Calculated properties

[r²SCAN] rhombohedral Li₂Cd₂Al in R3̄m: calculated band gap = 0.00 eV
[an optimally tuned hybrid with spin-orbit coupling] orthorhombic Ca₂HfO₄ in Pbam: calculated band gap = 6.45 eV
[r²SCAN] LiZnSb in F-43m: density = 5.27 g/cm³, energy above competing phases = -47 meV/atom, cohesive energy = 2.31 eV/atom; vs expt.: LiZnSb (GaGeLi type, P63mc): density = 5.222 g/cm³
[vdW-DF-cx] 3R-TaS2 in R3m: volume = 19.0 Å³/atom; vs expt.: TaS2 (Fmm2): volume = 35.06 Å³/atom (diffraction)
[r2SCAN+rVV10, averaged at 300 K] monoclinic AgMgInTe₃ in Cm: mean hole mass = 0.54 mₑ
[HSE06] orthorhombic K₂Bi₂Ta₂WO₁₂ in Aea2: calculated band gap = 1.94 eV
[rev-vdW-DF2] tetragonal SrBiI in P4/nmm: energy of formation = -1.23 eV/atom
[r²SCAN] orthorhombic K₄NaAlS₄ in I222: mean electron mass = 0.37 m_e
[r²SCAN] Tc2Rh3 in R-3m: volume = 13.9 Å³/atom
[r²SCAN] tetragonal TlBa₂Ta₃O₁₀ in P4/mmm: density = 8.02 g/cm³, energy above competing phases = 30 meV/atom, cohesive energy = 6.67 eV/atom
[r2SCAN+rVV10] monoclinic Hg₃Ga₂Te₅Br₂ in C2: volume = 33.1 Å³/atom
[HSE06] SrAsBr in P21/m: calculated band gap = 0.00 eV
[r²SCAN] LiAgB2 in P3m1: density = 4.83 g/cm³, states at Fermi level = 0.27 per eV per atom
[r2SCAN+rVV10] monoclinic Mg₂P₂Se₆ in P2: density = 4.09 g/cm³, cohesive energy = 3.37 eV/atom
[HSE06] orthorhombic MgZnAs₄ in F222: calculated least direct gap = 1.76 eV
[PBE, from the optical spectrum] ScCuSi in Pnma, wavelength: 633, thickness: 10: plasma energy of the free electrons = 2.09 eV